Calculated properties

## ordered Ga₀.₂₅Al₀.₇₅P₀.₅Sb₀.₅ in No. 115, +2% uniaxial strain along [001], other dimensions held
r2SCAN results
remark: without LO-TO splitting
highest phonon wavenumber at q = 0 (without LO–TO splitting): 400 cm⁻¹

## ordered Sc₀.₅In₀.₅N in No. 129
SOGGA11 results
remark: without LO-TO splitting
highest phonon wavenumber at q = 0 (without LO–TO splitting): 603 cm⁻¹

## Sn₃NiN in No. 63
HSE06 results
remark: without LO-TO splitting
highest phonon wavenumber at q = 0 (without LO–TO splitting): 302 cm⁻¹

## AgPtAs in No. 216
PBEsol results
remark: without LO-TO splitting
highest phonon wavenumber at q = 0 (without LO–TO splitting): 173 cm⁻¹

## AuCdAlS₃ in No. 8
HSE06 results
remark: without LO-TO splitting
highest phonon wavenumber at q = 0 (without LO–TO splitting): 477 cm⁻¹

## Cs2YbCl4 in I4/mmm, +1.5% biaxial strain in the (001) plane, other dimensions held
SevenNet-0+D3(BJ) (machine-learned potential) results
remark: without LO-TO splitting
highest phonon wavenumber at q = 0 (without LO–TO splitting): 219 cm⁻¹

## Mg₆Hf₂ZrIn₃ in No. 12, at 2 GPa
PBEsol results
remark: without LO-TO splitting
highest phonon wavenumber at q = 0 (without LO–TO splitting): 302 cm⁻¹

## VMo₃Cu₄Al₄ in No. 107, at 8 GPa
MACE-MPA-0 (machine-learned potential) results
remark: without LO-TO splitting
highest phonon wavenumber at q = 0 (without LO–TO splitting): 329 cm⁻¹

## CaMo₂O₅ in No. 11, -1.5% biaxial strain in the (100) plane
r2SCAN results
remark: without LO-TO splitting
highest phonon wavenumber at q = 0 (without LO–TO splitting): 859 cm⁻¹

## Mn2OSe in I-42d
PBEsol results
remark: not the ground state; without LO-TO splitting
highest phonon wavenumber at q = 0 (without LO–TO splitting): 416 cm⁻¹

## beryllium telluride in No. 164
r2SCAN+D3(BJ) results
remark: without LO-TO splitting
highest phonon wavenumber at q = 0 (without LO–TO splitting): 480 cm⁻¹
experiment: BeTe (F-43m): highest zone-centre phonon 461 cm⁻¹ (film, Raman scattering)

## Cd₄PbS₄Se in No. 160
r2SCAN results
remark: without LO-TO splitting
highest phonon wavenumber at q = 0 (without LO–TO splitting): 299 cm⁻¹